Calculated properties

compound  space group  system  method  remark  result  experiment
platinum arsenide PtAs  P$\bar{3}$m1  -  r²SCAN  -  net spin moment 0.00 μB per atom  -
In5Te3  Cmcm  (221) surface  r2SCAN+rVV10  -  surface energy γ 0.36 J m⁻²  -
In$_{4}$Sb$_{3}$As  P$\bar{4}$3m  -  r2SCAN+rVV10  only rough, in a semimetal  second-largest principal plasma energy ħω_p as a fraction of the largest 1  -
hafnium titanium carbide Hf$_{2}$Ti$_{2}$C$_{3}$  R$\bar{3}$m  -  r²SCAN  -  volumetric mass density 8.93 g/cm3; E$_{compound}$ − E$_{competing}$ phases 78 meV per atom; crystal binding energy relative to isolated atoms 7.32 eV per atom; total DOS at the Fermi energy 0.53 per eV per atom  -
Ti2Rh6H  Fm-3m  -  r²SCAN  -  atomic volume 12.6 Å³/atom  -
strontium manganese titanium oxide Sr$_{4}$MnTi$_{3}$O$_{12}$  Im$\bar{3}$m  -  HSE06  without scattering by spins  BTE-calculated a-axis lattice thermal conductivity κ$_{L}$ at T = 300 K at the HSE06 level 6.39 W/m-K; κ$_{lat}$ along the b axis at 300 K from the phonon Boltzmann equation in HSE06 6.39 W/m-K; component of the lattice thermal conductivity tensor along c at 300 K (DFT-HSE06, BTE) 6.39 W/m-K; Tr(κ$_{L}$)/3 of the isotope-pure crystal at 300 K from the phonon Boltzmann equation with HSE06 6.52 W/m-K; largest eigenvalue of the κ$_{l}$ tensor at 300 K (HSE06 + BTE) 6.39 W/m-K  -
Sr-Al-Sn compound Sr$_{5}$Al$_{5}$Sn  P$\bar{6}$m2  -  r²SCAN  -  atomic volume 28.8 Å³/atom  -
LuRhO$_{3}$ perovskite  -  -  r²SCAN  -  formation enthalpy -2.41 eV per atom  formation enthalpy = -1180 kJ/mol (at 298 K, by a solid-electrolyte electrochemical cell)
tin vanadium oxide SnVO$_{4}$  I4$_{1}$md  -  r2SCAN+U  -  atomic volume 11.0 Å³/atom  -
Ca$_{6}$Sn$_{2}$NF  Fm$\bar{3}$m  -  r²SCAN  -  volumetric mass density 3.63 g/cm3; E$_{compound}$ − E$_{competing}$ phases -46 meV per atom; crystal binding energy relative to isolated atoms 3.91 eV per atom  -
magnesium ruthenium silicide Mg$_{2}$RuSi$_{2}$  C2/m  -  phonons alone in r2SCAN, at 300 K  -  electron MFP at 300 K (r²SCAN, incl. SOC correction if any) 6.9 nm; electron-phonon resistivity ρ$_{e}$-ph at T = 300 K 30.62 μΩ cm  -
ScZr5N6  C2/m  -  r²SCAN  -  modulus of elasticity in shear 163 GPa; Young's modulus 404 GPa  -
Sb$_{8}$Te$_{3}$  R$\bar{3}$m  -  r2SCAN+rVV10  -  ⟨σ$_{abs}$⟩/V over the 400–700 nm band for a small sphere in H₂O 7.2 μm² per μm³  -
SrAl2O4  P21  -  r²SCAN  -  volumetric mass density 3.56 g/cm3; E$_{compound}$ − E$_{competing}$ phases -7 meV per atom; crystal binding energy relative to isolated atoms 6.23 eV per atom  -
Y3AuAl3  C2/m  -  r²SCAN  -  volumetric mass density 5.51 g/cm3; crystal binding energy relative to isolated atoms 4.44 eV per atom  -
radium magnesium fluoride RaMgF$_{4}$  Cmcm  -  BSE on r2SCAN  -  F K-edge linear dichroism 1.42 Mb; BSE core-exciton binding energy of the first F K-edge peak 0.7 eV  -
chalcopyrite BeSnAs$_{2}$  I$\bar{4}$2d  -  an optimally tuned hybrid (PBE-based)  -  tuned short-range Fock exchange fraction α 24.2 %; position variance ⟨r²⟩ − ⟨r⟩² of the tuning Wannier function 6.94 Å²  -
Sr2Mn2O5  Pbam  -  r2SCAN+U  -  modulus of elasticity in shear 81 GPa; Young's modulus 199 GPa  -
Ba-Zn-In compound BaZnIn  Pnma  -  r²SCAN  -  modulus of elasticity in shear 16 GPa; Young's modulus 41 GPa  -
InVO4  Cmcm  -  r2SCANh  without LO-TO splitting  highest optical phonon frequency at Γ 965 cm⁻¹  highest zone-centre phonon = 918 cm⁻¹ (Raman)
LiNbO3-type ZnTiO3  R3c  -  r2SCANh  -  atomic volume 10.2 Å³/atom  -
barium zinc oxide Ba$_{3}$ZnO$_{4}$  R$\bar{3}$c  -  r2SCANh  -  calculated smallest direct band-gap energy E$_{g}$,dir 3.34 eV; calculated fundamental gap including spin–orbit effects 3.27 eV; volumetric mass density 6.06 g/cm3; E$_{compound}$ − E$_{competing}$ phases 31 meV per atom  -
lithium fluoride Li$_{4}$F$_{3}$  R$\bar{3}$m  -  r2SCAN+rVV10  -  bulk modulus 53 GPa  -
KNaGdNbO5  P4/nmm  -  Boltzmann equation in the hybrid HSE06  without scattering by spins  anisotropy factor κ$_{lat}$(max)/κ$_{lat}$(min) at T = 300 K from the BTE with the HSE06 hybrid functional 1.55; lowest directional lattice thermal conductivity at 300 K from the Boltzmann transport equation with HSE06 1.77 W/m-K; average κ$_{L}$ at 300 K (HSE06, BTE) 2.42 W/m-K; κ$_{l}$,avg (HSE06, T = 300 K, grain size 50 nm) 1.8 W/m-K  -
Ca-Rh-Al compound Ca$_{2}$RhAl$_{3}$  P6$_{3}$/mmc  -  r²SCAN  -  bulk modulus 77 GPa  -
Ag$_{3}$SbSe$_{4}$  I$\bar{4}$2m  -  r2SCAN+rVV10  only rough, in a semimetal  second-largest principal plasma energy ħω_p as a fraction of the largest 1  -
CaIrSn2  Cmcm  -  optB86b-vdW  -  volumetric mass density 8.81 g/cm3; E$_{compound}$ − E$_{competing}$ phases -44 meV per atom; total DOS at the Fermi energy 0.38 per eV per atom  -
strontium palladium nitride Sr$_{8}$PdN$_{4}$  R$\bar{3}$m  -  linear response in r2SCAN  -  electron-phonon coupling constant λ 0.14  -
MgAl$_{2}$GeN$_{4}$  I$\bar{4}$2m  -  r²SCAN  -  net spin moment 0.00 μB per atom  -
CaMg2Bi2  P-3m1  -  r²SCAN  -  lattice thermal conductivity κ$_{a}$ at 300 K from r2SCAN BTE calculations 4.67 W/m-K; BTE-calculated b-direction phonon thermal conductivity κ$_{ph}$ at 300 K in r2SCAN 4.67 W/m-K; c-axis lattice thermal conductivity at 300 K from the Boltzmann transport equation with r2SCAN 4.90 W/m-K; thermal-conductivity-weighted median phonon mean free path at 300 K from r2SCAN BTE calculations 65.9 nm; directionally averaged lattice thermal conductivity κ$_{l}$ at 300 K for a monoisotopic composition (Peierls–Boltzmann equation, r2SCAN) 4.78 W/m-K; four-phonon contribution to the total scattering rate of heat-carrying phonons at 300 K (BTE, r2SCAN) 11.7 %  thermal conductivity = 2.91 W/(m K) (polycrystal, 295 K, less the electrons' part, measured total less Wiedemann-Franz electronic part), thermal conductivity = 2.9 W/(m K) (polycrystal, 302 K, less the electrons' part)
Sc-Hf compound ScHf$_{3}$  Pm$\bar{3}$m  -  r²SCAN  -  bulk modulus 88 GPa  -
HgGa$_{4}$P$_{4}$Se  R3m  -  HSE06  -  calculated bandgap 1.63 eV  -